DFT results

compound  space group  system  functional  remark  result  measured
ordered Ge0.125Si0.875C  P3m1  -  LDA  -  electron effective mass 0.41 mₑ  -
LiAsSe2  Cc  -  PBE  doubtful  orientationally averaged electronic relative permittivity εr,∞ 13.30; directionally averaged long-wavelength refractive index 3.647  -
VWSe4  -  nanosheet, ε_biax = +2% in plane  PBEsol  -  density of electronic states g(E) within roughly 0.2 eV on either side of the Fermi level 0.628 states/eV per atom; highest spin moment of any atom 0.000 μ_B; E_strain 8.353 meV per atom; avg. in-plane σ2D (tension > 0) 2.247 N/m  -
AlB3N3P  Cm  ε_biax = +1% in the (001) plane  PBEsol  -  V/N 10.0 Å3/atom  -
CaCo2P2  I4/mmm  -  PBEsol  -  ΔHf -0.95 eV/atom  -
cubic K3Bi  -  -  MS2  -  hole eff. mass (directional harmonic avg.) 0.280 mₑ  -
Sn2OF2  C2/m  -  LDA  -  computed minimum direct band gap 2.471 eV  -
argutite (GeO2)  -  ε_biax = -0.8% in the (001) plane  rigid-ion Morse (force field)  -  V/N 9.3 Å3/atom  unstrained GeO2 (P42/mnm): volume 9.22 Å³/atom (diffraction)